Task: estimate the PBEsol result for CdMnSSe (R3m).
Answer: V/N 19 Å^3/atom

Task: estimate the PBEsol result for calcite-type GaBO3 (R-3c) (+3% (10-10) biaxial strain).
Answer: V/N 9 Å^3/atom
In experiments on unstrained GaBO3 (R-3c), the volume is 8.53 Å³/atom (100 K, diffraction).

Q: What does PET-OMat-S (machine-learned potential) give for CuCo2MnGe2 (P-3m1)?
A: The V/N is 12 Å^3/atom.

Task: estimate the PET-OMat-S (machine-learned potential) result for HfWO5 (Pmn21).
Answer: V/N 15 Å^3/atom

Task: estimate the MACE-MPA-0 (machine-learned potential) result for Ni5Ge3 (Cmmm).
Answer: V/N 12 Å^3/atom

Q: What does LDA give for SnGeS2 (P4/mmm)?
A: The V/N is 21 Å^3/atom.

Task: estimate the PBEsol result for Zn2GeHfO6 (R3).
Answer: V/N 11 Å^3/atom

Q: What does PET-OMat-S (machine-learned potential) give for Bi2RuFeO6 (C2/m) (pressurized to 1.5 GPa)?
A: The V/N is 13 Å^3/atom.

Task: estimate the MACE-MPA-0 (machine-learned potential) result for Ni4Au3Ag2Sn3 (P-3m1).
Answer: V/N 16 Å^3/atom

Task: estimate the r²SCAN+D4 result for CdHg4S5 (I-4m2).
Answer: V/N 26 Å^3/atom

Task: estimate the SevenNet-0 (machine-learned potential) result for AgNO3 (R3c).
Answer: V/N 14 Å^3/atom
In the lab, AgNO3 (Pbca) shows a volume of 12.97 Å³/atom (diffraction).

Q: What does PBE+D3(BJ) give for Sb2Se3 (Pnma) (-1.5% uniaxial strain parallel to [010])?
A: The V/N is 26 Å^3/atom.
Experiment gives unstrained Sb2Se3 (Pnma) a volume of 27.09 Å³/atom (diffraction).